Computed values

According to HSE06+D3, trigonal TeS2 in #164 has a net magnetic moment of 0.00 μB per atom.

At the DFT-r2SCAN level, CaPtBi in F-43m shows a volume of 25.7 Å³ per atom.

Measurements on KTaO3 (Pm-3m) find a density of 7.022 g/cm³ (cubic perovskite, calculated from crystal structure). At the DFT-r2SCAN level, KTaO3 in Pm-3m shows a density of 7.00 g/cm³, an energy above competing phases of -86 meV/atom and a cohesive energy of 6.39 eV/atom.

At the r²SCAN+U level, orthorhombic CoPt2RhO5 in #44 shows a density of 10.13 g/cm³, an energy above competing phases of 189 meV/atom and a states at Fermi level of 0.38 per eV per atom.

At the DFT-r2SCAN level, rhombohedral W5B4C3(10-11) surface in #160 shows a surface energy of 3.35 J/m².

Experimentally, Zr3N4 (I-43d) has a volume of 10.94 Å³/atom (diffraction). At the DFT-r2SCAN level, orthorhombic Zr3N4 in #65 shows a volume of 13.5 Å³ per atom.

At the DFT-r2SCAN level, tetragonal TlLaMo2O8 in #82 shows a shear modulus of 27 GPa and a Young's modulus of 72 GPa.

According to PBE0, SrAcGaTiO6 in P21/m has a formation energy of -3.06 eV per atom.

At the DFT-r2SCAN level, tetragonal NaPd3Hg5 in #129 shows a formation energy of -0.20 eV per atom.

At the DFT-r2SCAN level, monoclinic CsHgGaSe3 in #15 shows a formation energy of -0.86 eV per atom.

At the DFT-PBEsol level, tetragonal TiMoSi4 in #123 shows a bulk modulus of 181 GPa.

At the phonons alone in r²SCAN, at 300 K level, MgRhAl4 in Pmma (spin-orbit: if heavy) shows a phonon-limited resistivity at 300 K in r2SCAN, with any correction for spin-orbit coupling of 16.79 μΩ cm and a mean free path of electrons at 300 K in r2SCAN, with any correction for spin-orbit coupling of 13.1 nm.

At the DFT-r2SCAN level, monoclinic Re8OsPt in #6 shows a shear modulus of 202 GPa and a Young's modulus of 515 GPa.

According to DFT-r2SCAN, tetragonal V2RuSi in #91 (spin-orbit: if heavy) has a logarithmic mean energy of the phonons that couple of 26.7 meV, a London penetration depth without defects in r2SCAN, with any correction for spin-orbit coupling of 56 nm, a coherence length without defects in r2SCAN, with any correction for spin-orbit coupling of 202 nm, a spread of the superconducting gap over the Fermi surface in r2SCAN, with any correction for spin-orbit coupling of 43 % and a product of λ and the phonons' mean square energy in r2SCAN, with any correction for spin-orbit coupling of 411 meV².

According to DFT-r2SCAN, cubic NaCaCu2H6 in #225 (spin-orbit: if heavy) has a phonon-limited resistivity at 300 K along the best direction in r2SCAN, with any correction for spin-orbit coupling of 8.14 μΩ cm, a ratio of the highest to the lowest resistivity by direction in r2SCAN, with any correction for spin-orbit coupling of 1.00, a phonon-limited resistivity at 77 K by Ziman's formula in r2SCAN, with any correction for spin-orbit coupling of 0.38 μΩ cm, a rise of the phonon-limited resistivity with temperature at 300 K of 0.740 % per K, a Drude lifetime of the electrons at 300 K in r2SCAN, with any correction for spin-orbit coupling of 24.0 fs and a plasma energy in r2SCAN, with any correction for spin-orbit coupling of 5.01 eV.

At the Boltzmann equation in PET-MAD, on a structure that the potential relaxed and DFT didn't level, cubic Cs3BaGaTe4 in #218 (temperature: 300) shows a mean lattice thermal conductivity at 300 K by the Boltzmann equation in a learned potential of 0.47 W/(m K), a lattice thermal conductivity in its best direction at 300 K by the Boltzmann equation in a learned potential of 0.47 W/(m K), a lattice thermal conductivity in its worst direction at 300 K by the Boltzmann equation in a learned potential of 0.47 W/(m K), a ratio of the best direction's lattice thermal conductivity to the worst's at 300 K by the Boltzmann equation in a learned potential of 1.00, a mean lattice thermal conductivity with one isotope of each element at 300 K by the Boltzmann equation in a learned potential of 0.47 W/(m K) and a mean width of the phonons, as a share of their frequency, at 300 K by the Boltzmann equation in a learned potential of 3.56 %.